First-principles data

HSE06 run on CaPt3O6 (Cmmm, #65) finished: calculated bandgap = 1.1 eV
PW91 run on W3MoSe5Te3 (P3m1, #156), -1% biaxial strain in the (0001) plane finished: calculated bandgap = 0.2 eV
AM05 run on MnCo3Ni (R3m, #160), at 6 GPa finished: calculated bandgap = 0.0 eV
revPBE run on FePI (Pmn21, #31), -1% uniaxial strain along [010] finished: calculated bandgap = 0.3 eV
PBE0@PBE run on AsSbSTe2 (R3m, #160) (remark: doubtful) finished: calculated bandgap = 1.0 eV
HSE06 run on TaNb3P4 (C2, #5), +2.25% uniaxial strain along [100] finished: calculated bandgap = 0.0 eV
PBEsol run on NbTi3O8 (C2/m, #12), -2.4% biaxial strain in the (100) plane finished: calculated bandgap = 0.0 eV
HSE06 run on stannous sulfide, 2D sheet, +3.2% uniaxial strain along a shortest lattice vector (remark: doubtful: the k-points may have missed a band edge, or a crossing of bands) finished: calculated bandgap = 1.6 eV
HSE06 run on K2NiF4-type dipotassium manganese tetrafluoride finished: calculated bandgap = 4.8 eV
HSE06@PBE run on hafnium(IV) silicate (P-3m1, #164), at 2 GPa finished: calculated bandgap = 5.4 eV [lab value: HfSiO4 (amorphous) at ambient pressure: band gap = 6.0 eV]
r2SCAN+D3(BJ) run on indium mononitride (remark: doubtful: so small a gap may close between the k-points) finished: calculated bandgap = 0.0 eV [lab value: band gap = 0.7 eV (approximate)]
PBE+D3 run on MgCuP (Pnma) finished: calculated bandgap = 0.0 eV
GFN1-xTB (tight binding) run on anatase (titanium(IV) oxide), +1.5% biaxial strain in the (001) plane, other dimensions held finished: calculated bandgap = 1.7 eV [lab value: unstrained TiO2 (anatase, I41/amd): band gap = 3.2 eV]
HSEsol run on Mg5S3Se2 (R3m) finished: calculated bandgap = 3.6 eV
PBE+D3(BJ) run on Ca2ZnAs2 (I4/mmm) finished: calculated bandgap = 0.2 eV
PBEsol run on TaMoS4 (C2/m), +3% uniaxial strain along [010] finished: calculated bandgap = 0.0 eV
PBE run on dialuminum trisulfide (R-3, #148) finished: calculated bandgap = 2.3 eV [lab value: Al2S3 (α, P61): band gap = 4.1 eV (300 K)]
PBEsol run on W2MoO9 (Cmmm, #65), +3% biaxial strain in the (010) plane finished: calculated bandgap = 0.1 eV
GW (G₀W₀@PBE) run on butter of arsenic (R-3, #148), at 1 GPa finished: calculated bandgap = 5.4 eV
HSE06@PBE run on Ru2GeSi (P21) (remark: doubtful: the k-points may have missed a band edge, or a crossing of bands) finished: calculated bandgap = 0.3 eV [lab value: RuSi0.5Ge0.5 (alloy, P213): band gap = 0.2 eV (electrical transport)]
PBE run on geikielite (magnesium titanium trioxide) finished: calculated bandgap = 3.7 eV [lab value: band gap = 3.7 eV (298 K)]
HSE06@PBE run on ZnSiN2 (R3m), -0.8% biaxial strain in the (0001) plane finished: calculated bandgap = 2.3 eV
PBE run on Pb5SSe2Te2 (R3m, #160) finished: calculated bandgap = 0.4 eV
PBEsol run on LiMg14SbO16 (P4/mmm), +0.75% biaxial strain in the (110) plane finished: calculated bandgap = 1.5 eV
PBE0 run on TaSbO5 (I4mm, #107) finished: calculated bandgap = 4.3 eV
LDA run on Mg3Zn3P4 (P-43m, #215) finished: calculated bandgap = 0.4 eV
PBEsol+D3 run on cubic perovskite strontium tin oxide, at 2.5 GPa finished: calculated bandgap = 1.5 eV [lab value: SrSnO3 (perovskite, Pnma) at ambient pressure: optical gap = 4.06 eV]
PBEsol run on Ge3N2 (R-3m, #166) finished: calculated bandgap = 0.0 eV
LDA run on Ga4TeSe3 (P3m1), -2% biaxial strain in the (0001) plane finished: calculated bandgap = 0.4 eV
r2SCAN run on WCoGe (P-62m, #189), spins alternating (0001) planes finished: calculated bandgap = 0.0 eV
AM05 run on In2GaBAs4 (I-4, #82), -1% biaxial strain in the (100) plane finished: calculated bandgap = 0.6 eV
HSE06@PBE run on wurtzite CdSe (P63mc), +1.5% uniaxial strain along [0001] finished: calculated bandgap = 1.4 eV [lab value: unstrained CdSe (P63mc): band gap = 1.74 eV (300 K)]